hexagonal close-packed magnesium metal by revTPSS => atomic volume 23 Å3/atom [measured: volume 23.79 Å³/atom (diffraction)]